Relaxed structures from a DFT study of As on O's site in PbTiO3 (P4mm)

They can include metastable forms and reference structures, such as a clean host or a free molecule. Learned potentials proposed many of the starting structures, and made any amorphous part.

A periodic cell (AsO35Pb12Ti12, charge +6, net moment 1 μB), relaxed in DD-RSH-CAM with forces of up to 0.14 eV/Å left:
60
Lattice="7.6846 -3.8423 4.4826 3.8423 7.6846 -4.4826 -3.8423 7.6846 4.4826" pbc="T T T"
O 3.832 5.744 -2.639
Ti 5.741 5.722 -2.247
Ti 1.943 5.773 -2.128
O 1.982 9.76 -0.645
O 5.803 5.829 -0.539
O 1.982 5.858 -0.388
O 1.938 1.921 -0.313
Pb 7.719 7.57 -0.005
Pb 0.172 7.774 0.042
Pb 4.007 7.759 -0.002
Pb 11.353 3.684 0.104
Pb 4.041 3.802 0.139
Pb -0.176 11.525 0.23
Pb 7.722 3.768 0.254
Pb 3.361 11.487 0.26
O 3.887 1.83 1.625
O -0.002 1.915 1.599
O 3.967 5.893 1.609
O 1.971 -0.128 1.672
Ti 1.984 1.671 1.703
O 0.161 5.727 1.66
O 7.717 5.787 1.667
O 1.932 7.756 1.71
O 5.936 7.869 1.695
O 5.8 -0.136 1.813
O 9.606 3.832 1.837
O 5.758 3.854 1.764
O 3.732 9.662 1.813
O 1.824 11.482 1.775
O 7.696 1.887 1.881
O 2.027 3.832 1.925
Ti 2.117 5.948 1.899
O -0.07 9.532 1.858
Ti 5.853 5.806 2.097
Ti 9.652 5.783 2.102
Ti 5.768 1.898 2.2
Ti -1.539 5.686 2.166
Ti 1.826 9.571 2.317
Ti 5.483 9.604 2.307
Ti -1.883 9.636 2.414
O 1.96 1.915 3.6
As 1.956 3.697 3.663
O 2.053 5.68 3.698
O 5.806 -2.028 3.924
O 5.692 1.994 3.928
O -1.711 5.505 3.91
O 5.797 5.709 3.851
O 1.906 9.564 4.023
O 5.737 9.56 4.033
Pb 7.593 -0.074 4.489
Pb 4.435 4.028 4.632
Pb 0.228 7.484 4.641
Pb 3.87 7.674 4.82
O 5.728 0.085 6.084
O 0.056 5.553 6.217
O 2.169 3.622 6.26
O 5.719 3.677 6.322
O 3.961 5.671 6.259
O 5.767 7.642 6.459
Ti 1.974 5.595 6.696

A periodic cell (AsO35Pb12Ti12, charge +7), relaxed in r2SCAN with forces of up to 0.25 eV/Å left:
60
Lattice="7.6846 -3.8423 4.4826 3.8423 7.6846 -4.4826 -3.8423 7.6846 4.4826" pbc="T T T"
O 3.836 5.706 -2.566
Ti 1.972 5.775 -2.156
Ti 5.759 5.769 -2.247
O 5.796 5.836 -0.481
O 1.835 9.723 -0.465
O 1.849 1.714 -0.334
O 1.912 5.895 -0.337
Pb 4.135 7.879 -0.164
Pb 4.147 3.85 -0.09
Pb 11.417 3.646 0.115
Pb 7.794 3.835 0.199
Pb -0.079 11.468 0.205
Pb 3.493 11.455 0.561
O 2.048 3.797 1.354
Ti 2.219 1.721 1.6
O 3.985 1.723 1.58
O 7.727 5.749 1.646
Ti 2.205 5.903 1.642
O 3.992 6.001 1.575
O 6.01 7.911 1.617
O 5.748 3.859 1.719
O 5.906 -0.173 1.765
O 1.841 -0.046 1.844
O 7.779 1.958 1.791
O 9.747 3.933 1.88
O 1.723 7.618 1.888
O -0.09 9.542 1.852
O 3.732 9.527 1.853
O -0.062 2.517 1.969
O 0.103 5.227 2.037
O 1.852 11.451 1.964
Ti 5.886 1.909 2.101
Ti 5.875 5.798 2.075
Ti 9.572 5.854 2.249
Ti 1.801 9.474 2.328
Ti -1.681 5.669 2.429
Ti -1.928 9.461 2.353
Ti 5.527 9.55 2.365
As 1.018 3.762 2.817
O 1.948 2.35 3.472
O 2.04 5.118 3.526
O 5.846 5.758 3.848
O 5.861 1.863 3.855
O 5.925 -1.945 4.04
O 1.906 9.483 4.077
O 5.815 9.524 4.133
Pb 7.642 0.009 4.226
O -1.834 5.582 4.219
Pb 3.979 -0.05 4.464
Pb 3.933 3.81 4.511
Pb 7.562 3.964 4.493
Pb 0.364 7.38 4.536
Pb 4.018 7.599 4.747
O 3.922 5.591 6.224
O 2.121 3.607 6.314
O 0.088 5.592 6.329
O 5.324 0.214 6.352
O 5.79 3.624 6.38
O 5.688 7.629 6.532
Ti 2.041 5.623 6.762

A periodic cell (AsO35Pb12Ti12, charge +6, atomic moments summing to 0.9 μB), relaxed in r2SCAN with forces of up to 0.18 eV/Å left:
60
Lattice="7.6846 -3.8423 4.4826 3.8423 7.6846 -4.4826 -3.8423 7.6846 4.4826" pbc="T T T"
O 3.859 5.744 -2.742
Ti 5.788 5.788 -2.401
Ti 1.977 5.813 -2.29
O 5.892 5.851 -0.618
O 1.988 5.873 -0.519
O 2 9.62 -0.528
O 2 1.964 -0.337
Pb 7.703 3.817 0.025
Pb 3.796 4.031 0.005
Pb 3.716 11.482 -0.04
Pb 3.763 7.712 0.06
Pb 7.641 7.242 0.239
Pb 0.027 7.75 0.23
Pb 0.02 11.48 0.209
O 1.906 0.017 1.564
O -0.129 2.036 1.585
O 1.867 3.921 1.595
O 5.749 3.892 1.613
O 5.678 0.155 1.686
Ti 1.676 1.96 1.67
O 3.837 5.762 1.742
O 1.928 11.542 1.704
O 7.731 1.959 1.756
O 9.635 3.875 1.751
O 7.645 5.703 1.775
O -0.067 5.849 1.812
O 5.802 7.6 1.787
O 2.003 7.747 1.804
O 4 9.82 1.79
O 0.011 9.615 1.929
O 3.797 2.003 1.97
Ti 5.908 2.071 2.038
Ti 5.66 5.693 2.221
Ti 9.558 5.734 2.193
Ti 1.899 5.766 2.198
Ti 5.75 9.35 2.317
Ti -1.838 9.684 2.347
Ti 1.991 9.651 2.256
O 1.791 1.973 3.637
As 3.568 1.99 3.719
O 5.73 2.064 3.843
O -2.009 5.781 3.936
O 5.536 -1.732 3.95
O 1.98 5.694 3.983
O 5.638 5.706 4.017
O 2.028 9.656 4.024
O 5.753 9.512 4.095
Pb -0.033 7.601 4.422
Pb 7.595 11.394 4.505
Pb 7.539 0.225 4.561
Pb 3.891 7.81 4.608
Pb 3.955 4.371 4.75
O 0.068 5.678 6.109
O 5.571 0.098 6.2
O 3.602 2.242 6.272
O 5.697 3.947 6.255
O 5.71 7.662 6.346
O 3.687 5.723 6.407
Ti 5.654 1.977 6.659
Ti 1.818 6.111 6.656
